Ga2InAuLa (space group C2) by HSE06 → calculated band gap Eg 0.0 eV
AuCo2Fe2Ti (space group Imm2), biaxially strained by +2% in the (001) plane by PBEsol+DMFT → max. long-lived d moment (PM state) 1.957 Bohr magnetons, max. instantaneous d moment 2.425 Bohr magnetons
L12 TiPd3 (space group Pm-3m), +1.5% biaxial strain in the (111) plane by MEAM (force field) (remark: without LO-TO splitting) → highest Γ-point phonon frequency 264 cm-1
Cu2LiSi (space group Fm-3m) by RPA@r²SCAN → ΔHf -0.2 eV atom⁻¹
HfS3 (space group P2_1/m) by r²SCAN+rVV10 → volume per atom 20 A^3/atom
2H-AlCuO2, biaxially strained by -1% in the (11-20) plane by r2SCAN → E(ε) − E(0) 3.440 meV per atom, ⟨σ∥⟩ (tension positive) -5.311 GPa
ScBa2AsO6 (space group Fm-3m) by PBEsol → ΔHf -2.7 eV atom⁻¹
4H-SiC, at a pressure of 5 GPa by PBEsol → volume per atom 10 A^3/atom; vs experiment: SiC (R3m) at ambient pressure: volume 10.34 Å³/atom (diffraction)
MgLaAg2Zn2 (space group P-3m1) by PET-MAD-S 1.6 (machine-learned potential) → volume per atom 21 A^3/atom
GeF4 (space group I-43m), at a pressure of 1 GPa by vdW-DF3-opt1 → lowest q = 0 optical phonon frequency ν_opt (minus sign if imaginary) 158.6 cm-1
MoTa2CN2 (space group Ama2) by HSE06 → ΔHf -0.7 eV atom⁻¹
MgCdCu (space group P4/nmm) by PBEsol → volume per atom 17 A^3/atom
Cd2GeSiAs4 (space group I-42m) by r2SCAN → a-axis length 5.673 Å, cell parameter along the c axis 12.29 Å, crystallographic density Dx 5.253 g/cc, mean NN distance 2.462 Å
Al2PAs (space group R3m), +2.25% biaxial strain in the (0001) plane, other dimensions held by TASK → calculated band gap Eg 2.4 eV
VAg2PO6 (space group C2/m), at a pressure of 6 GPa by DD-RSH-CAM+SOC → calculated direct gap Eg,dir 4.509 eV
ZnGeO3 ilmenite, biaxially strained by +2.4% in the (0001) plane by HSE06 → calculated band gap Eg 3.9 eV